Q: What does r2SCAN+rVV10 give for RbPuI₆ (C2/m)?
A: The magnetic moment is 0.00 μB per atom.

Q: What does r2SCAN give for CuGaSiSe₄ (I-4)?
A: The electron effective mass is 0.24 electron masses.

Q: What does r2SCAN give for Ba₂MgZn₄In₃ (P-4m2)?
A: The field gradient Vzz (Ba) is 3.97 ×10²¹ V/m², the field gradient's asymmetry (Ba) is 0.26, the quadrupole coupling size (Ba) is 22.6 MHz, the highest NQR line (Ba) is 11.4 MHz, the field gradient Vzz (Mg) is -0.07 ×10²¹ V/m² and the field gradient's asymmetry (Mg) is 0.00.

Q: What does r2SCAN+U give for CuMnPdO₄ (Imma)?
A: The magnetic moment is 0.00 μB per atom.

Q: What does r2SCAN+rVV10 give for Tl₂CuI₃ (Pnnm)?
A: The nearest neighbours (Cu–Cu) is 2.51 Å, the nearest neighbours (Cu–I) is 2.63 Å and the nearest neighbours (Tl–Cu) is 3.42 Å.

Task: estimate the r2SCAN result for LaYAgAl (P4mm).
Answer: volume 25.6 Å³ per atom

Task: estimate the r2SCAN result for Sc4GePSe2 (P2/m).
Answer: colour CIELAB (L*) 68, colour CIELAB (a*) 2, colour CIELAB (b*) 5 and colour CIELAB (C*) 5

Task: estimate the r2SCAN result for Nb₂V₃Si₄ (P2₁/c).
Answer: electrons per atom (filled shells, Nb 4d) 4.5, band centre from the Fermi level (filled shells, Nb 4d) -3.12 eV, electrons per atom (filled shells, V 3d) 4.1, band centre from the Fermi level (filled shells, V 3d) -2.33 eV, electrons per atom (filled shells, Si 3p) 2.9 and band centre from the Fermi level (filled shells, Si 3p) -4.25 eV

Task: estimate the r2SCAN+rVV10 result for Rb₃HoAc₂Te₆ (C2/m).
Answer: distance to the next valence band 0.00 eV

Task: estimate the r2SCAN+rVV10 result for Rb₂KYBr₆ (P2₁/c).
Answer: electron effective mass 6.70 electron masses

Task: estimate the r2SCAN with spin–orbit coupling result for C₂₁H₁₄N₄ (P-1).
Answer: valence spin splitting 0.00 meV, valence spin splitting coefficient α 0.00 eV Å, conduction spin splitting 0.00 meV and conduction spin splitting coefficient α 0.00 eV Å

Q: What does r2SCAN give for SrO (P6₃/mmc)?
A: The shear modulus is 52.5 GPa, the Young's modulus is 132 GPa, the Poisson ratio is 0.26, the density is 5.03 g/cm³, the hydrostatic bulk modulus is 92.1 GPa and the universal anisotropy index is 0.12.
Experiment gives SrO (Fm-3m) a shear modulus of 58.7 GPa. Experiment gives SrO (NaCl type, Fm-3m) a bulk modulus of 91 GPa (mean cation polyhedral modulus, equals crystal's by symmetry). Experiment gives SrO (cubic, Fm-3m) a Young's modulus of 143 GPa (polycrystal, 293 K) and a Poisson's ratio of 0.21 (polycrystal, 293 K). Experiment gives SrO (rock-salt, Fm-3m) a density of 5.1 g/cm³.

Q: What does r2SCAN give for NiCoAs₂S₂ (P2₁)?
A: The states at the Fermi level is 0.21 per eV per atom.

Task: estimate the r2SCAN result for Mg₂AuInS₄ (I-42m).
Answer: gap slope with pressure 48.8 meV/GPa, calculated gap slope with log volume -3.09 eV, calculated least direct gap slope with log volume -3.09 eV and hydrostatic bulk modulus 63.3 GPa

Task: estimate the r2SCAN+rVV10 result for RbK₂ZnCl₅ (I4/mcm).
Answer: hole mass (in the ab plane) 6.0 m_e and hole mass (along c) 3.2 m_e

Q: What does r2SCAN give for NdTa₇O₁₉ (P-6c2)?
A: The nearest neighbours (Ta–O) is 1.91 Å and the nearest neighbours (Nd–O) is 2.44 Å.

Task: estimate the r2SCAN result for Pu3O4Te (P4/mmm).
Answer: volume 17.6 Å³ per atom

Q: What does r2SCAN give for NaCuZnF₆ (P-31c)?
A: The electron density of states mass is 23 m_e, the effective density of conduction states at 300 K is 2.8e+21 per cm³, the distance to the next conduction band of its spin is 0.00 eV, the distance to the conduction bottom of the other spin is 4.41 eV, the hole mass is 11 m_e and the hole density of states mass is 9.8 m_e.

Q: What does r2SCAN give for YNi₂In₅ (Immm)?
A: The absorption of a small sphere in water (400 to 700 nm) is 12 μm²/μm³ and the absorption of a small sphere in water (700 to 1350 nm) is 4.6 μm²/μm³.

Q: What does r2SCAN+U give for MgCoCm2O6 (P21/c)?
A: The formation energy is -2.74 eV per atom.

Q: What does HSE06 give for LiGaCl₄ (I-4)?
A: The calculated least direct gap is 6.18 eV and the calculated band gap with spin-orbit coupling is 6.16 eV.

Q: What does r2SCAN+rVV10 give for C16H14N4 (P21/c)?
A: The nearest neighbours (C–H) is 1.08 Å, the nearest neighbours (N–N) is 1.32 Å, the nearest neighbours (C–N) is 1.34 Å and the nearest neighbours (C–C) is 1.39 Å.

Q: What does r2SCAN give for VNi3Ir (Cm)?
A: The magnetic moment is 0.31 μB per atom.

Q: What does HSE06 give for Cs₂AcUS₄ (P2/m)?
A: The calculated least direct gap is 0.82 eV.